Simulation summary

LaPrAg₂O₅ (space group Cm, No. 8) by SevenNet-0 (machine-learned potential) (remark: doubtful: the cell and its end members may not have kept one structure) → energy of mixing from La2Ag2O5 and Pr2Ag2O5 in the C2/m structure 0.323 meV/atom
In₆GaBi₂ (space group C2/m, No. 12), (100) slab, 9.2 Å film by HISS (remark: doubtful: it includes the strain energy of another functional's geometry) → surface energy 0.3 J/m²
In₂Ga₂STe₃ (space group R3m, No. 160), (112̄0) slab, 6.2 Å film by HSE06 (remark: doubtful: it includes the strain energy of another functional's geometry) → surface energy 0.1 J/m²
YbFe4Ge2 (space group P42/mnm), (100) surface, 7.1 Å film by rMS-RPBEl (remark: doubtful: it includes the strain energy of another functional's geometry) → surface energy 1.5 J/m²
LaPdNiSb₂ (space group P4/nmm, No. 129) by PET-OMat-S (machine-learned potential) → volume 22 Å³ per atom
SrCaPd2CuGe3 (space group P1) by PET-OMat-S (machine-learned potential) → transverse speed of sound in a polycrystal 2.038 km/s, elastic Debye temperature 247.8 K
Ca₂Al₃ (space group Fdd2, No. 43), (100) slab, 12.7 Å film by LDA → work function 3.3 eV
LaRhIn (space group P31m, No. 157) by PBEsol → density of states within about 0.4 eV of the Fermi level 0.735 states/eV per atom
Ta4AlGe (space group I422), (100) surface, 12.5 Å film by PBEsol → density of states within about 0.2 eV of the Fermi level 0.726 states/eV per atom
HfMoSb₄ (space group Cm, No. 8) by r2SCAN → volume 23 Å³ per atom
Cu₃Al₄ (space group R3̄m, No. 166), point defect Sn(Al) (next to 6 Al and 6 Cu), 25% Sn by vdW-DF-cx → density of states within about 0.4 eV of the Fermi level 0.320 states/eV per atom
FeSi-type RuSi (space group P2₁3, No. 198) by HSE06 → calculated widest gap near the Fermi level 0.784 eV, calculated gap between filled and empty levels 0.784 eV [expt.: band gap 0.31 eV (activated resistivity)]